Formula & Space group & System & Theory & Remark & Result & experiment \\
\hline
molybdenum niobium telluride MoNbTe$_4$ & P$\bar{6}$m2 & W$_\text{Mo}$, 1 in every 4 substituted & rev-vdW-DF2 & doubtful & c-axis length 13.82 Å & - \\
ordered Ga$_{0.2}$Al$_{0.8}$P & I$\bar{4}$ & neutral V$_\text{P}$ (next to 4 Al), periodic cell with 30 atoms & DFT (LDA) & doubtful & M$_{tot}$ per cell 0.004 μB; max. atomic spin moment m$_s$ 0.000 μB & - \\
Ag-Cu-Al compound AgCuAl & Imm2 & neutral V$_\text{Ag}$, 27-atom supercell, referenced to the pure elements & DFT-r2SCAN & doubtful: it includes the strain energy of another functional's geometry & formation enthalpy 0.76 eV & - \\
Cu-Al compound CuAl$_4$ & - & thin (001)-oriented layer, ≈12-Å-thick layer, film plane {311} in the underlying cubic frame, outermost Al exchanged for Sn & r²SCAN+D3(BJ) & doubtful & density of states within about 0.2 eV of the Fermi energy 0.270 states/eV per atom & - \\
titanium molybdenum nitride TiMoN$_2$ & P$\bar{6}$m2 & (11$\bar{2}$0) facet, t$_{film}$ = 5.7 Å & DFT-PBE & - & vacuum work function 3.93 eV & - \\
barium strontium titanium oxide BaSrTiO$_4$ & I4mm & (100) facet, t$_{film}$ = 9.8 Å & DFT-PBEsol & - & ionization potential 3.80 eV & - \\
tantalum niobium nitride Ta$_2$NbN$_3$ & P3 & - & optB88-vdW & - & density of states within about 0.4 eV of the Fermi energy 0.112 states/eV per atom & - \\
ordered Si$_{0.5}$Ge$_{0.5}$ & P6$_3$mc & - & HSE06@PBE & - & theoretical minimum vertical band gap 0.978 eV & - \\
ThNi2B2C & I4/mmm & - & DFT-r2SCAN & - & lattice parameter a 3.688 Å; c-axis length 10.11 Å & a = 3.7, c = 10.19 Å (polycrystal, powder X-ray diffraction) \\
LiIO$_3$ & P3 & neutral F$_\text{i}$, periodic cell with 30 atoms & TPSS & - & M$_{tot}$ per cell 0.998 μB; max. atomic spin moment m$_s$ 0.119 μB & - \\
L12 Au$_3$Pd (111) surface & - & t$_{film}$ = 9.3 Å & DFT-PBEsol & - & mean nearest-neighbor separation 2.821 Å; slab thickness between the outermost nuclei 6.987 Å; smallest interatomic separation 2.807 Å & - \\
rhombohedral GaLaO$_3$ & - & - & PBE0 & - & theoretical bandgap energy 5.80 eV & GaLaO3 (orthorhombic perovskite, Pnma): band gap 4.4 eV \\